| Formula | Space group | Case | Method | Remark | Result | lab value |
|---|---|---|---|---|---|---|
| K2FeGe3Se8 | P21 | - | DFT-r2SCAN | - | formation energy -0.66 eV/atom | - |
| CeCoIn<sub>5</sub> | #123 | - | AM05 | - | total magnetic moment per atom 0.00 μ_B/atom | - |
| monoclinic germanium phosphide | - | - | r2SCAN0 | - | a-axis lattice constant 16.596 Å; cell parameter along the b axis 3.604 Å; unit-cell edge length c 9.696 Å; interaxial angle β 108.23 deg | a = 15.14, b = 3.638, c = 9.19 Å (on the paper's own axes) |
| α-iron tetraphosphide | - | - | DFT-r2SCAN | - | formation energy -0.35 eV/atom | - |
| hexagonal close-packed lutetium | - | - | PBE+D3 | - | spin magnetic moment of Lu 0.00 Bohr magnetons | - |
| Magnéli phase tetravanadium heptoxide | - | - | r2SCAN+rVV10 | - | total magnetic moment per atom 0.55 μ_B/atom | - |
| RbCaF3 | Pm-3m | - | DFT-r2SCAN | - | a-axis lattice constant 4.450 Å | a = 4.452 Å (cubic perovskite, X-ray powder diffraction) |
| CsCl-type YCu | - | - | DFT-PBEsol | - | formation energy -0.22 eV/atom | formation enthalpy = -39 kJ/mol |
| K<sub>2</sub>CuGa<sub>3</sub>Se<sub>6</sub> | #15 | based on the r²SCAN-rVV10 crystal structure | HSE06 with spin-orbit coupling | - | computed band-gap energy 2.31 eV | - |
| CaSnO3 | Pnma | on the r2SCAN structure | AFQMC | in a supercell of 20 atoms, carried to the infinite crystal by the RPA | atomic volume 12.3 Å³ per atom | volume = 12.42 Å³/atom (diffraction) |
| iron aluminate spinel | - | - | DFT-HSE06 | - | K<sub>0</sub> 207 GPa | bulk modulus = 210.3 GPa (single crystal, MHz ultrasonics) |
| iridarsenite (IrAs2) | P21/c | - | optB88-vdW | - | formation energy -0.45 eV/atom | - |
| hexagonal La2O3 | P-3m1 | - | SCAN | - | formation energy -3.73 eV/atom | formation enthalpy = -1793.7 kJ/mol (A-type hexagonal) |
| tolbachite (CuCl2) | C2/m | - | rev-vdW-DF2 | - | spin magnetic moment of Cu 0.46 Bohr magnetons | ordered moment = 0.5 μB (monoclinic layered, for Cu, 2 K, neutron powder diffraction) |
| cubic perovskite potassium niobate | - | - | r2SCAN+D3 | - | formation energy -2.80 eV/atom | KNbO3 (orthorhombic perovskite, Amm2): formation enthalpy = -1336 kJ/mol (powder, 298 K, oxide melt solution calorimetry with thermochemical cycle) |
| cubic indium arsenide | #216 | - | B3LYP | - | K<sub>0</sub> 49 GPa | bulk modulus = 58.1 GPa (zincblende) |
| PbCuAsS3 | Pmn21 | - | revPBE+D3 | - | formation energy -0.31 eV/atom | - |
| PtSe2 | P-3m1 | - | r2SCAN+D3 | - | a-axis lattice constant 3.729 Å; unit-cell edge length c 5.235 Å | a = 3.727 Å (1T bulk) |
| hcp thallium | - | - | vdW-DF-cx | - | a-axis lattice constant 3.473 Å; unit-cell edge length c 5.513 Å | a = 3.456, c = 5.53 Å (hcp, 291 K, X-ray diffraction) |
| bismuth niobate | #52 | - | HSEsol | of the electrons alone, at long wavelengths | refr. index 2.29; Δn 0.0666 | - |
| fluorite-type mercuric fluoride | - | - | vdW-DF3-opt2 | - | a-axis lattice constant 5.578 Å | a = 5.54 Å (fluorite type) |
| Ba<sub>2</sub>B<sub>10</sub>O<sub>17</sub> | #2 | - | DFT-r2SCAN | - | atomic volume 10.8 Å³ per atom | volume = 10.64 Å³/atom (296 K, diffraction) |
| chalcopyrite copper iron sulfide | - | - | B3LYP | the highest polar mode's | ω<sub>TO</sub>(Γ) 339 cm-1 | - |
| AgAuTe4 | P2/c | - | RPBE | without LO-TO splitting | highest optical phonon frequency at Γ 160 cm-1 | highest zone-centre phonon = 158 cm⁻¹ (300 K, polarized Raman) |